MnFeAs (P-62m): calculated and measured properties

Lattice constant a
- calculated, PBE: 6.377 Å
- calculated, r²SCAN: 6.391 Å
- calculated, PBEsol: 6.203 Å
- measured: 6.263 Å (diffraction)

Volume
- calculated, SevenNet-l3i5 (machine-learned potential): 13.01 Å³/atom
- calculated, PBE: 13.04 Å³/atom
- calculated, LDA: 12.11 Å³/atom
- calculated, PBEsol: 12.46 Å³/atom
- calculated, r²SCAN: 14.15 Å³/atom
- calculated, PET-OMat-S (machine-learned potential): 13.12 Å³/atom
- measured: 13.38 Å³/atom (diffraction)

Lattice constant c
- calculated, r²SCAN: 3.327 Å
- calculated, PBE: 3.342 Å
- calculated, PBEsol: 3.354 Å
- measured: 3.544 Å (diffraction)